| formula | symmetry | system | theory | theoretical VBM–CBM gap [eV] | experimental value |
|---|---|---|---|---|---|
| Cs2SiF6 | Fm-3m | - | LDA | 7.5 | - |
| alpha-cristobalite GeO2 | P41212 | (001) surface, 9.1 Å film | HSE06@PBE | 3.9 | bulk GeO2 (rutile, P42/mnm): band gap = 4.68 eV (10 K, optical absorption) |